{"formula": "Ba2InTaO6", "sg": "P4/mmm", "xc": "DFT (r2SCAN)", "atomic volume [Å3/atom]": 14.4}
{"formula": "VFeO4", "sg": "Cmmm", "xc": "DFT (LDA)", "crystal density [g/cm3]": 5.320, "mean nearest-neighbour distance [angstrom]": 1.854, "lattice parameter a [angstrom]": 6.215, "unit-cell parameter b [angstrom]": 6.249, "c [angstrom]": 2.745, "average Fe-site bond length (6 nearest neighbors) [angstrom]": 1.850, "experimental value": "VFeO4 (P-1): density 3.68 g/cm³"}
{"formula": "ReSTe", "sg": "R3m", "xc": "optB88-vdW", "atomic volume [Å3/atom]": 21.8, "experimental value": "ReSTe (F-43m): volume 21.11 Å³/atom (296 K, diffraction)"}
{"formula": "TiO2", "sg": "Fd-3m", "case": "+0.75% biaxial strain parallel to (001)", "xc": "DFT-PBE", "E(ε) − E(0) [meV atom⁻¹]": 0.520, "average in-plane normal stress (+ tensile, − compressive) [GPa]": 0.451}
{"formula": "NbMoSe4", "sg": "P-6m2", "case": "+1.6% biaxial strain parallel to (0001)", "xc": "r2SCAN+rVV10", "calculated bandgap energy [eV]": 0.00}
{"formula": "hexagonal close-packed Ru", "xc": "DFT-PBE", "atomic volume [Å3/atom]": 13.8, "experimental value": "volume 13.55 Å³/atom (diffraction)"}
{"formula": "SnZrPb2O6", "sg": "P4mm", "xc": "SevenNet-l3i5 (machine-learned potential)", "formation energy [eV atom⁻¹]": -1.90}
{"formula": "tetragonal TiPbO3", "case": "-1% biaxial strain parallel to (001)", "xc": "DFT-PBEsol", "atomic volume [Å3/atom]": 12.8, "experimental value": "unstrained TiPbO3 (P4mm): volume 12.68 Å³/atom (298 K, diffraction)"}
{"formula": "AsNbSe4", "sg": "Cmmm", "xc": "DFT (r2SCAN)", "D(EF) [states/eV per atom]": 0.261}
{"formula": "Cd2PbTe3", "sg": "Imm2", "xc": "DFT-PBE", "remark": "doubtful", "hole conductivity effective mass (directional harmonic mean) [m₀]": 0.797}
{"formula": "6H-SiC", "case": "initial space group P63mc, form 1", "xc": "RPBE", "remark": "doubtful: it includes the strain energy of another functional's geometry", "formation energy [eV atom⁻¹]": -0.22, "experimental value": "formation enthalpy -65.2 kJ/mol (6H, 298 K)"}
{"formula": "NiLu2SiS6", "sg": "P4/mmm", "xc": "DFT (r2SCAN)", "formation energy [eV atom⁻¹]": -0.83}
{"formula": "orthorhombic ZnGeN2", "sg": "Pna21", "case": "+1% biaxial strain in the (001) plane", "xc": "DFT-PBE", "atomic volume [Å3/atom]": 11.9, "experimental value": "unstrained ZnGeN2 (Pna21): volume 11.40 Å³/atom (diffraction)"}
{"formula": "ZnCdS2", "sg": "P3m1", "case": "P3m1 ordered phase, 12% dissimilar pairs", "xc": "PET-MAD-S 1.6 (machine-learned potential)", "atomic volume [Å3/atom]": 22.4}
{"formula": "Ga2ScN3", "sg": "Imm2", "xc": "DFT (r2SCAN)", "formation energy [eV atom⁻¹]": -0.99}
{"formula": "MnP-type FeAs", "case": "+3% biaxial strain parallel to (001)", "xc": "DFT-PBEsol", "total magnetic moment per atom [μB per atom]": 0.00}
{"formula": "PbSnS2", "sg": "Cm", "xc": "rev-vdW-DF2", "shortest interatomic distance involving Pb [angstrom]": 2.940}
{"formula": "W4Ta", "sg": "Fmmm", "xc": "PET-OMat-S (machine-learned potential)", "VRH shear modulus G [GPa]": 115.3, "Hill Young's modulus EH [GPa]": 303.2, "polycrystalline Poisson's ratio ν (Hill average)": 0.314, "vL (polycrystal) [km s⁻¹]": 4.808, "polycrystalline shear wave velocity [km s⁻¹]": 2.502, "Debye temperature derived from elastic moduli [K]": 327.3, "experimental value": "Ta0.20W0.80 (alloy, A2 (bcc), Im-3m): Debye temperature 354 K (calorimetric, low-temperature limit); Ta0.2W0.8 (alloy, Im-3m): Young's modulus 321 GPa (polycrystal, powder metallurgy, read from smoothed curve)"}
{"formula": "In4Se3S", "sg": "P3m1", "case": "P3m1 ordered phase, 0% dissimilar pairs", "xc": "PBE+D3(BJ)", "E − E(P3m1 order, 17% unlike pairs) [meV atom⁻¹]": -0.299}
{"formula": "Ru3VZr2Si3", "sg": "Amm2", "case": "+3% [001] uniaxial strain", "xc": "SevenNet-0 (machine-learned potential)", "atomic volume [Å3/atom]": 15.4}
{"formula": "alpha-AgSbS2", "sg": "C2/c", "case": "+1.5% strain along [001], no Poisson relaxation", "xc": "MACE-MPA-0 (machine-learned potential)", "E(ε) − E(0) [meV atom⁻¹]": 0.738, "uniaxial stress (tension positive) [GPa]": 0.624}
{"formula": "In3GaO6", "sg": "R3", "xc": "SCAN", "conduction-band effective mass [m₀]": 0.19}
{"formula": "WNa2O4", "sg": "Cmcm", "xc": "DFT (LDA)", "frequency of the lowest Γ-point optical mode (negative values denote imaginary frequencies) [cm^-1]": 19.78}
{"formula": "MoWTe4", "sg": "Pmma", "xc": "DFT (r2SCAN)", "remark": "doubtful", "direction-averaged optical dielectric constant": 15.47}
{"formula": "SnGe3", "sg": "P-6m2", "case": "-1% biaxial strain parallel to (0001)", "xc": "DFT-PBEsol", "calculated bandgap energy [eV]": 0.00}
{"formula": "CO2", "sg": "C2221", "xc": "DFT-PBE", "calculated bandgap energy [eV]": 6.84}
{"formula": "AuCuNiSn", "sg": "Pmn21", "xc": "MACE-MPA-0 (machine-learned potential)", "frequency of the lowest Γ-point optical mode (negative values denote imaginary frequencies) [cm^-1]": 59.54}
{"formula": "Al4Se3S", "sg": "P3m1", "xc": "DFT (LDA)", "conduction-band effective mass [m₀]": 0.47}
{"formula": "rock-salt ScSe", "case": "+1.6% [111] uniaxial strain", "xc": "WC", "frequency of the lowest Γ-point optical mode (negative values denote imaginary frequencies) [cm^-1]": 237.3}
{"formula": "CoMnB4", "sg": "Pmm2", "case": "+1.2% biaxial strain parallel to (001)", "xc": "CHGNet 0.3.0 (machine-learned potential)", "atomic volume [Å3/atom]": 7.9}
{"formula": "WMoS4", "sg": "R3m", "case": "+1% uniaxial strain along [11-20]", "xc": "GFN1-xTB (tight binding)", "remark": "doubtful: it relaxed to a cell whose proportions differ from the given one's by over 8%", "conduction-band effective mass [m₀]": 0.84}
{"formula": "AlGaPSb", "sg": "R3m", "case": "+1.5% biaxial strain parallel to (10-10)", "xc": "DFT-PBEsol", "ε⊥ (normal to the (10-10) plane) [%]": -0.924}